Simulation summary

| crystal | symmetry | system | method | remark | volume per atom [Å^3/atom] | lab value |
|---|---|---|---|---|---|---|
| Heusler-type trimanganese silicide | - | -2.4% uniaxial strain along [001] | DFT-PBEsol | doubtful | 10.7 | unstrained Mn3Si (Fm-3m): volume 11.71 Å³/atom (diffraction) |
| monoclinic CsKNa3H5 | Cm | - | DFT-r2SCAN | - | 20.1 | - |
| monoclinic Zr2TaNbO8F2 | P2 | - | DFT-PBEsol | - | 13.2 | - |
| hexagonal KYPo2 | P63/mmc | - | PET-MAD-S 1.6 (machine-learned potential) | - | 37.6 | - |
| rhombohedral V3Mo3Sn2 | R32 | - | DFT-HSE06 | - | 15.4 | - |
| tetragonal VTaO4 | I41md | - | DFT-r2SCAN | - | 11.0 | - |
| orthorhombic TaRh2 | Cmmm | - | r2SCAN+SOC | - | 14.9 | - |
| monoclinic La2NiPtSi2 | Pc | - | SCAN+rVV10 | - | 20.9 | - |
| InB4NP4 | R3m | - | PET-MAD-S 1.6 (machine-learned potential) | - | 12.5 | - |
| tetragonal SrCu2Te2 | I4/mmm | -1.2% uniaxial strain along [100] | DFT-HSE06 | - | 24.6 | - |
| tetragonal ZrAg2Au | I4/mmm | - | EAM (force field) | doubtful: it relaxed to a cell whose proportions differ from the given one's by over 8% | 18.6 | - |
| orthorhombic silver dicyanamide (AgC2N3) | Pnma | - | PET-MAD-S 1.6 (machine-learned potential) | - | 14.6 | volume 14.53 Å³/atom (diffraction) |
| trigonal Sc6O | P-31m | at 1 GPa | DFT-PBEsol | - | 19.9 | - |
| hexagonal YNiAl | P-62m | - | DFT-PBEsol | - | 17.6 | - |
| Sc3In2YN6 | P-3m1 | - | r2SCAN+rVV10 | - | 12.2 | - |
| tetragonal Y2HfO3 | I4/mmm | - | HISS | - | 13.1 | - |
| orthorhombic SrLaCo | Cmcm | - | MACE-MPA-0 (machine-learned potential) | - | 33.4 | - |
| monoclinic Al2Si2O7 | C2/m | - | AM05 | - | 9.9 | - |
| trigonal Cd2Hg2STe3 | P3m1 | - | r2SCAN+SOC | - | 32.7 | - |
| orthorhombic Al3GaC2O2 | Fmm2 | +1.6% uniaxial strain along [010] | SCAN+rVV10 | - | 11.4 | - |
| Zr3AuZn2 | P4/mmm | - | DFT-PBEsol | - | 18.3 | - |
| cubic V2MoFe | F-43m | - | DFT-PBEsol | - | 12.7 | - |
| Ga3Al2N4P | R3m | - | PET-OMAD-S (machine-learned potential) | - | 12.4 | - |
| trigonal Co5Pd | P-3m1 | at 5 GPa | DFT-PBEsol | - | 11.0 | - |
| orthorhombic Sn3PbSi2 | Imm2 | +3.6% biaxial strain in the (100) plane | DFT-r2SCAN | - | 32.2 | - |
| rhombohedral sodium hexafluoroantimonate (NaSbF6) | R-3 | - | PBEsol+D3(BJ) | - | 14.4 | NaSbF6 (Fm-3m): volume 17.13 Å³/atom (diffraction) |
| rhombohedral In4Se3S | R3m | at 1.5 GPa | PET-MAD-S 1.6+D3(BJ) (machine-learned potential) | - | 27.2 | - |
| tetragonal Ta4AlGe | I422 | - | vdW-DF2 | - | 17.9 | - |
| cubic InAl3As4 | P-43m | +1.6% uniaxial strain along [001] | GFN1-xTB (tight binding) | - | 22.7 | - |
| hexagonal Mn5Rh | P-62m | - | MACE-MPA-0 (machine-learned potential) | - | 11.6 | - |
| AlGaSb2 | P3m1 | 3 + 3 superlattice | DFT (LDA) | - | 28.1 | - |
| monoclinic Li3YAs2 | C2/m | - | WC | - | 17.3 | - |